Computed values

Compound & Symmetry & Case & Functional & Remark & Result & lab value \\
\hline
intermetallic Sc$_5$NiAg$_4$ & No. 123 & - & DFT (PBEsol) & - & bulk modulus 96 GPa & - \\
intermetallic Pt$_2$NiAl$_3$ & No. 160 & neutral vacant Pt site (Va$_\text{Pt}$) (next to 5 Al and 3 Ni), 24-atom cell, from the pure elements & MACE-MPA-0 (machine-learned potential) & - & ΔE$_f$ 2.11 eV & - \\
zirconium tantalum iridium silicide (ZrTa$_3$Ir$_4$Si$_4$) & No. 6 & neutral vacant Ir site (Va$_\text{Ir}$) (site 3 of 4), 24-atom cell & r2SCAN+D3(BJ) & - & average DOS within approximately ±0.4 eV of the Fermi level 0.398 states/eV per atom & - \\
zirconium lead oxide (Zr$_2$PbO$_2$) & No. 139 & neutral B in an interstitial position (B$_\text{i}$), 25-atom cell, from the pure elements & hybrid DFT (HSE06) & doubtful: it includes the strain energy of another functional's geometry & ΔE$_f$ 0.60 eV & - \\
SrB$_2$PtO$_6$ & No. 148 & Co replacing B (Co$_\text{B}$), 1 in 8 & WC & - & total magnetization of the cell 4 Bohr magnetons; highest spin magnetic moment among all atomic sites 2.774 Bohr magnetons & - \\
intermetallic BaMgAuGa$_2$ & No. 44 & - & HISS+SOC & - & average DOS within approximately ±0.2 eV of the Fermi level 0.394 states/eV per atom & - \\
potassium bromide (KBr$_3$) & No. 2 & (0 1 0) surface, 12.3 Å film & mTASK & - & EA 4.46 eV & - \\
Bi$_3$Sb$_2$Te$_2$(1 0 0) surface & No. 12 & 21.6 Å film & DFT-LDA & - & average DOS within approximately ±0.2 eV of the Fermi level 0.324 states/eV per atom & - \\
intermetallic Ti$_3$In & - & film, in (001) orientation,, about 10 Å thick ({10-10} on the underlying hexagonal axes) & DFT-LDA & - & vacuum work function 4.20 eV & - \\
intermetallic YNiZn$_3$(0 1 0) surface & No. 11 & 8.0 Å film & r2SCAN+rVV10 & - & vacuum work function 3.81 eV & - \\
cesium yttrium zinc selenide (CsYZnSe$_3$) & No. 63 & Sb replacing Se (Sb$_\text{Se}$) (4-fold site), 1 in 18 & DFT (PBEsol) & - & ΔE$_{sub}$ 2.78 eV & - \\
lanthanum yttrium selenide (La$_4$YSe$_5$) & No. 87 & (0 0 1) surface, 6.0 Å film & DFT (PBEsol) & - & average DOS within approximately ±0.2 eV of the Fermi level 0.473 states/eV per atom & - \\
fcc Co(1 1 1) surface & - & 18.0 Å film & DFT (PBEsol) & - & nearest-neighbor distance averaged over all atoms 2.421 Å; separation of the film's two opposite outermost atomic planes 15.91 Å; smallest interatomic separation 2.398 Å & - \\
vanadium boride (VB$_3$) & No. 12 & (0 0 1) surface, 16.5 Å film & mBEEF & - & average DOS within approximately ±0.2 eV of the Fermi level 0.370 states/eV per atom & - \\
L12 TaCo$_3$ & - & Be replacing Co (Be$_\text{Co}$), 4.17% Be & r2SCAN+SOC & - & average DOS within approximately ±0.4 eV of the Fermi level 0.780 states/eV per atom & - \\
intermetallic NiAu$_4$Ag & No. 123 & - & DFT (r2SCAN) & - & volume per atom 16.3 Å³ per atom & - \\
SnMoSe$_3$Te & No. 6 & atomically thin sheet, 2 layers & HSE12s & - & calculated E$_g$ 0.00 eV & - \\
copper chromium sulfide (CuCrS$_2$) & No. 160 & (11$\bar{2}$0) surface, 5.2 Å film & SCAN & - & magnetic moment 0.75 Bohr magnetons per atom & - \\
Pr$_2$O$_2$Te & No. 139 & - & DFT (PBEsol) & - & unit-cell parameter a 3.964 Å; lattice parameter c 12.64 Å; ρ$_{calc}$ 7.384 g/cm^3; nearest-neighbor distance averaged over all atoms 2.529 Å; mean bond length at the O site for 4-fold coordination 2.301 Å & a = 4.054, c = 12.826 Å (powder X-ray diffraction) \\
Hf$_4$NbC$_2$N$_3$ & No. 107 & neutral vacant Nb site (Va$_\text{Nb}$), 50-atom cell, from the pure elements & r2SCAN+SOC & doubtful: it includes the strain energy of another functional's geometry & ΔE$_f$ 3.80 eV & - \\
intermetallic Y$_3$Pd$_2$Sn$_3$ & No. 157 & Cd replacing Pd (Cd$_\text{Pd}$), 1 in 6 & DFT (r2SCAN) & - & ΔE$_{sub}$ 1.49 eV & - \\
intermetallic Ta$_4$Nb$_5$Rh(1 1 0) surface & No. 123 & 9.2 Å film & DFT (r2SCAN) & - & nearest-neighbor distance averaged over all atoms 2.728 Å; separation of the film's two opposite outermost atomic planes 6.885 Å; smallest interatomic separation 2.584 Å & - \\
MgRuGa & I4mm & (110) surface, 6.7 Å film & DFT (PBEsol) & - & vacuum work function 4.22 eV & - \\
rubidium oxide (Rb$_2$O) & No. 166 & (11$\bar{2}$0) surface, 4.2 Å film & hybrid DFT (HSE06) & doubtful: the cells may differ in a second way, such as a distortion that only some of them made, so their differences needn't come from the stated change & calculated E$_g$ 1.12 eV & - \\
intermetallic CoCu$_4$Al$_5$(1 0 0) surface & No. 12 & 15.0 Å film & WC & - & vacuum work function 4.20 eV & - \\
Sc2TiO5 & Cmcm & (001) surface, 5.0 Å film & hybrid DFT (HSE06) & - & nearest-neighbor distance averaged over all atoms 1.909 Å; separation of the film's two opposite outermost atomic planes 3.445 Å; smallest interatomic separation 1.781 Å & - \\
intermetallic Mg$_5$Hf$_3$(1 1 0) surface & No. 123 & 4.4 Å film & WC & - & vacuum work function 3.06 eV & - \\
yttrium gold antimonide (Y$_5$Au$_2$Sb) & No. 140 & neutral vacant Sb site (Va$_\text{Sb}$), 32-atom cell & DFT (r2SCAN) & - & average DOS within approximately ±0.4 eV of the Fermi level 0.800 states/eV per atom & - \\
Mg2MnGaN4 & Pmn21 & neutral N vacancy (site 3 of 3), 32-atom cell, from the pure elements & DFT (r2SCAN) & - & ΔE$_f$ 2.05 eV & - \\
zirconium sulfide (Zr$_2$S) & No. 164 & (11$\bar{2}$0) surface, 7.0 Å film & hybrid DFT (HSE06) & - & calculated E$_g$ 0.00 eV & - \\
intermetallic Cs$_2$CaMgBi$_2$ & No. 115 & - & hybrid DFT (HSE06) & - & hole effective mass m$_h$* harmonically averaged over directions 0.645 m_e & - \\
IrAlO4 & P21/c & - & DFT (r2SCAN) & - & average DOS within approximately ±0.4 eV of the Fermi level 0.341 states/eV per atom & - \\